Simulation summary

formula  space group  case  functional  remark  result  measured
ilmenite BiNaO3  -  at 3 gigapascals  DFT-PBEsol  -  cell volume per atom 14 Å3/atom  BiNaO3 (R-3) at ambient pressure: volume = 14.31 Å³/atom (diffraction)
spinel Ga2O4Zn  -  -  DFT (LDA)  -  calculated band-gap energy 2.7 eV  -
BLaPt2  P6222  -  DFT (r2SCAN)  -  DOS within ~0.4 eV of EF 0.298 states/eV per atom  -
Hf2KLaO6  Amm2  -  DFT-PBEsol  -  volumetric mass density 7.686 g/cm^3; average nearest-neighbor distance 2.177 Å; a-axis lattice constant 8.221 Å; lattice parameter b 5.746 Å; lattice parameter c 5.771 Å; average Hf-site bond length (6 nearest neighbors) 2.056 Å  -
wurtzite BeO  -  biaxially strained by +1% in the (0001) plane, cell otherwise fixed  GW (G₀W₀@PBEsol)  -  calculated band-gap energy 10.1 eV  unstrained BeO (P63mc): band gap = 10.6 eV
Ge2SSe  -  2D slab, in-plane strain: +4%, biaxial  r²SCAN+rVV10  -  VBM depth below vacuum 5.1 eV  -
VW  Cmmm  under biaxial strain of -1.5% in the (001) plane  CHGNet 0.3.0 (machine-learned potential)  -  elastic strain energy 6.094 meV per atom; mean in-plane normal stress in the tension-positive convention -4.695 GPa  -
GeHfO8PbSi  P2  -  DFT-PBEsol  -  electron effective mass m* 0.31 m0  -
HfS4Zr  P2/m  biaxially strained by +2% in the (100) plane, cell otherwise fixed  r²SCAN+rVV10  doubtful  electron effective mass m* 0.69 m0  -
AsGa2P  Pmn21  -  DFT-PBEsol  -  orientationally averaged effective hole mass (harmonic average) 0.153 m0  -
CHf4N3  I4/mmm  at 16 gigapascals  BLYP  -  DOS within ~0.2 eV of EF 0.245 states/eV per atom  -
Br3CsV  P63/mmc  biaxially strained by +4.5% in the (10-10) plane, cell otherwise fixed  RPBE  not the ground state  magnetic moment 0.6 Bohr magnetons per atom  -
HfO8TiZr2  P-1  under biaxial strain of -1.5% in the (001) plane  MACE-MPA-0 (machine-learned potential)  -  cell volume per atom 12 Å3/atom  -
MgSe4SiZn  C2/m  -  DFT-PBE  -  formation energy -0.5 eV atom⁻¹  -
GeN2Zn  R3m  -  SevenNet-l3i5 (machine-learned potential)  -  bulk modulus B0 157 GPa  -
O4TaV  P-4m2  -  DFT (r2SCAN)  -  formation energy -2.8 eV atom⁻¹  -
C3Hf2Mo2  R3m  under biaxial strain of +1% in the (11-20) plane  DFT-PBE  -  lattice strain perpendicular to the (11-20) planes -0.766 %  -
Ga2InN5Sc2  R3m  -  LAK  -  electron effective mass m* 0.54 m0  -
NbW2S6  -  sheet, -2.4% uniaxial strain along a shortest lattice vector  DFT (LDA)  -  work function 6.0 eV  -
rhombohedral BiAlO3  R3c  +2.4% uniaxial strain along [0001]  GLLB-SC  -  electron effective mass m* 0.43 m0  -
NbP2Ta  Pmm2  -  DFT-PBE  doubtful  ⟨vF⟩ 3.339 10⁵ m/s  -
AgBiBr6Cs2 double perovskite  -  -  DFT-PBE  -  cell volume per atom 38 Å3/atom  -
O2Sc2Se  I4/mmm  -  PBE0  -  calculated direct band gap 3.798 eV  -
STe2V2  P-6m2  -  DFT-PBEsol  -  spin polarization ratio near the Fermi energy -51.00 %; largest atomic spin magnetic moment 1.040 μ_B  -